DFT results

## SZn in #216
r2SCAN meta-GGA results
lattice constant a: 5.393 Å
experiment: a = 5.41 Å (quoted from Landolt-Börnstein)

## polar orthorhombic HfO₂ (Pca2₁) with N on 3.12% of anion sites, charge-compensated by vacancies on 1.56% of O sites, (001)-oriented film, -2% biaxial strain, Hf₃₂O₆₁N₂ supercell
r²SCAN+rVV10 results
remark: not checked against measurements
lattice constant a: 5.123 Å
lattice constant b: 4.919 Å
lattice constant c: 5.130 Å

## polar orthorhombic (Pca21) Hf0.25Zr0.75O2 with Al on 6.25% of the cation sites and compensating vacancies on 1.56% of the O sites, stress-free, one quasi-random Zr23Hf7Al2O63 cell
r2SCAN meta-GGA results
remark: not checked against measurements
lattice constant a: 5.269 Å
lattice constant b: 5.043 Å
lattice constant c: 5.074 Å

## KNbO₃ in its perovskite form, (110) epilayer with 0% biaxial strain, sp. gr. R3m, pseudocubic a ≤ b
DFT-LDA results
remark: not checked against measurements; one mode may be slightly unstable
lattice constant a: 3.965 Å
lattice constant b: 3.965 Å
lattice constant c: 3.964 Å
volume per formula unit: 62.31 Å³
mean bond angle at the anions that join octahedra: 173.4 degrees

## ZnO in the NaCl (B1) structure containing 8.33% sodium and 8.33% scandium on the metal sites, stress-free, Zn₄₀Na₄Sc₄O₄₈ SQS supercell, one configuration
DFT (PBEsol) results
remark: not checked against measurements
lattice constant a: 4.301 Å

## polar orthorhombic (Pca2_1) HfO₂, La on 3.12% of cation sites, Y on 3.12% of cation sites, compensating O vacancies on 1.56% of O sites, stress-free, Hf₃₀LaYO₆₃ SQS supercell, one configuration
r2SCAN meta-GGA results
remark: not checked against measurements
lattice constant a: 5.267 Å
lattice constant b: 5.047 Å
lattice constant c: 5.094 Å

## Ca-doped layered hexagonal ZnO (41.7% of cation sites, layers held flat), stress-free, Zn₂₈Ca₂₀O₄₈ SQS supercell, one configuration
DFT (PBEsol) results
remark: not checked against measurements
lattice constant a: 3.636 Å
lattice constant c: 4.618 Å

## ZB ZnO containing 4.17% sodium and 4.17% indium (cation basis), stress-free, Zn₄₄Na₂In₂O₄₈ SQS supercell, one configuration
DFT-LDA results
remark: not checked against measurements
lattice constant a: 4.525 Å

## GaN in the zinc blende structure with P on 4.17% of anion sites, Ga₄₈P₂N₄₆ periodic cell, no epitaxial constraint, relaxed lattice
r²SCAN+rVV10 results
remark: not checked against measurements
lattice constant a: 4.528 Å

## AlN:Si,C (rock salt, Si cation fraction 2.08%, C anion fraction 2.08%), stress-free, Al₄₇SiCN₄₇ SQS supercell, one configuration
r²SCAN+rVV10 results
remark: not checked against measurements
lattice constant a: 4.035 Å

## zinc blende GaN with Li on 8.33% of the cation sites and Ta on 8.33% of the cation sites, stress-free, one quasi-random Ga40Li4Ta4N48 cell
r2SCAN meta-GGA results
remark: not checked against measurements
lattice constant a: 4.533 Å

## Fe-doped wurtzite AlN with Fe on 8.33% of cation sites, stress-free, Al₄₄Fe₄N₄₈ SQS supercell, one configuration
DFT (PBEsol) results
remark: not checked against measurements
lattice constant a: 3.121 Å
lattice constant c: 4.998 Å

## Ca-doped wurtzite ZnS with Ca on 4.17% of cation sites, stress-free, Zn₄₆Ca₂S₄₈ SQS supercell, one configuration
DFT-LDA results
remark: not checked against measurements
lattice constant a: 3.766 Å
lattice constant c: 6.170 Å

## h-BN-like ZnO with 12.5% Sc and 6.25% compensating vacancies on the cation sublattice, constrained to be planar, stress-free, Zn₃₉Sc₆O₄₈ SQS supercell, one configuration
DFT-LDA results
lattice constant a: 3.387 Å
lattice constant c: 4.447 Å

## Al₀.₆₇Sc₀.₃₃N in the zinc blende structure with As on 4.17% of anion sites, stress-free, Al₃₂Sc₁₆N₄₆As₂ SQS supercell, one configuration
r²SCAN+rVV10 results
remark: not checked against measurements
lattice constant a: 4.580 Å

## layered hexagonal AlN alloyed with Ga and Y (4.17% and 4.17% of the cation sublattice, respectively), flat layers imposed, stress-free, Al₄₄Ga₂Y₂N₄₈ SQS supercell, one configuration
DFT (PBEsol) results
remark: not checked against measurements
lattice constant a: 3.333 Å
lattice constant c: 4.208 Å